Compound & Symmetry & System & measured & Functional & Remark & Calculated bandgap energy [eV] \\
\hline
Sb$_2$Se$_2$Te & R3m & 2D sheet, 1-layer-thick film & - & PBE0@PBE & - & 1.61 \\
As4SeS5 & - & sheet & - & HSEsol & - & 3.07 \\
ruthenium metal & - & (111) thin film, roughly 13 Å in thickness, outermost Ru sites occupied by Pd & - & DFT (LDA) & - & 0.00 \\
r-boron nitride & R3m & - & optical gap = 5.95 eV (3-layer polytype, 8 K, micro-photoluminescence) & rev-vdW-DF2 & - & 4.05 \\
WSSe & Cm & 2D sheet, 2-layer & WSSe (P3m1): optical gap = 1.9 eV (film, 1 layer, 0 K, photoluminescence) & DFT (LDA) & - & 1.23 \\
Zn$_3$PbSi$_2$Cl$_{18}$ & - & 2D sheet & - & HSE06@PBE & - & 2.70 \\
manganese iridium nitride (Mn$_3$IrN) & R$\bar{3}$m & - & - & DFT (LDA) & not the ground state & 0.00 \\
cadmium zinc telluride (CdZnTe$_2$) & Pmn2$_1$ & - & - & DFT-PBE & - & 0.72 \\